formula	symmetry	functional	remark	result	experiment
Ag$_{2}$CdGeO$_{4}$	I-42m, No. 121	r2SCAN meta-GGA	-	net magnetic moment μ 0.0 μB/atom	-
ordered Mg$_{0.5}$Cd$_{0.5}$Te	P-3m1, No. 164	r2SCAN+rVV10	-	net magnetic moment μ 0.0 μB/atom	-
Pt3SnBi2	P63/mmc	r2SCAN+rVV10	-	bulk modulus B$_{0}$ 130 GPa	-
Cs$_{2}$Li$_{2}$SiO$_{4}$(0 1 0) surface	P-1, No. 2	r2SCAN meta-GGA	-	surface energy γ 0.3 J/m²	-
Mg$_{4}$Zn$_{3}$O$_{7}$	C2/m, No. 12	r2SCAN meta-GGA	-	enthalpy of formation -2.4 eV atom⁻¹	-
SnBi	P6$_{3}$/mmc, No. 194	r2SCAN+rVV10	-	ρ 7.31 g/cm³; energy above the convex hull of competing phases 68 meV per atom; cohesive energy (E$_{coh}$) 2.94 eV atom⁻¹; density of states at the Fermi level 0.13 per eV per atom	-
Ga2Ti4N3	P-3m1	r2SCAN meta-GGA	-	net magnetic moment μ 0.0 μB/atom	-
strontium tantalum oxynitride	P2$_{1}$2$_{1}$2$_{1}$, No. 19	HSE06+D3	-	theoretical smallest valence-to-conduction band separation at the same k-point 2.11 eV; bandgap calculated with spin–orbit coupling (SOC) 2.04 eV; ρ 8.20 g/cm³; energy above the convex hull of competing phases -34 meV per atom	SrTaO2N (I4/mcm): band gap 2.1 eV, optical gap 2.1 eV (powder, diffuse reflectance onset)
YVRu$_{2}$	P4/mmm, No. 123	r2SCAN meta-GGA	-	ρ 8.69 g/cm³; energy above the convex hull of competing phases 84 meV per atom; cohesive energy (E$_{coh}$) 5.61 eV atom⁻¹; density of states at the Fermi level 0.65 per eV per atom	-
Pt$_{2}$Cu(0 1 0) surface	C2/m, No. 12	r2SCAN+rVV10	-	surface energy γ 2.4 J/m²	-
LiWIn$_{26}$P$_{26}$	F-43m, No. 216	r2SCAN meta-GGA	-	enthalpy of formation -0.2 eV atom⁻¹	-
Ag15CuCd8Ge8Se32	P1	HSEsol	-	net magnetic moment μ 0.0 μB/atom	-
Fe2RhO3(BO3)	Pm	r2SCAN+U	-	ρ 5.08 g/cm³; energy above the convex hull of competing phases 47 meV per atom	-
spinel cadmium aluminum sulfide	Fd-3m, No. 227	HSE06 hybrid DFT	-	theoretical E$_{gap}$ 3.5 eV	CdAl2S4 (tetragonal, I-4): band gap 4.2 eV (approximate)
Hg9Cd9Zn2Te4S16	P-4	Slack's formula on r2SCAN+rVV10's elastic constants	-	lattice thermal conductivity estimated with the Slack equation at 300 K 0.2 W/m-K	-
MgWN$_{2}$(01-15) surface	R3m, No. 160	r2SCAN meta-GGA	may be polar	surface energy γ 2.8 J/m²	-
TaWTcC$_{2}$N	Amm2, No. 38	r2SCAN meta-GGA	-	G 263 GPa; Young's modulus E 641 GPa	-
Hg$_{3}$Te$_{2}$Se	C2, No. 5	r2SCAN+rVV10	-	net magnetic moment μ 0.0 μB/atom	-
YCu$_{2}$ScS$_{4}$	Pm, No. 6	r2SCAN meta-GGA	-	G 39 GPa; Young's modulus E 101 GPa	-
Zn$_{11}$Fe$_{6}$Ti$_{6}$O$_{32}$	R32, No. 155	r2SCAN+U	-	net magnetic moment μ 0.0 μB/atom	-
Ca$_{4}$IrIn	P-1, No. 2	r2SCAN meta-GGA	-	ρ 4.36 g/cm³; energy above the convex hull of competing phases -14 meV per atom; cohesive energy (E$_{coh}$) 3.41 eV atom⁻¹; density of states at the Fermi level 0.41 per eV per atom	-
Ni2Ga3	P-4c2	r2SCAN meta-GGA	-	enthalpy of formation -0.2 eV atom⁻¹	-
RbDyS$_{2}$	R-3m, No. 166	r2SCAN+rVV10	-	mean atomic volume 27 A^3/atom	volume 27.22 Å³/atom (293 K, diffraction)
ordered Cu$_{2}$Ge$_{0.5}$Si$_{0.5}$S$_{3}$	Pc, No. 7	HSE06 hybrid DFT	-	net magnetic moment μ 0.0 μB/atom	-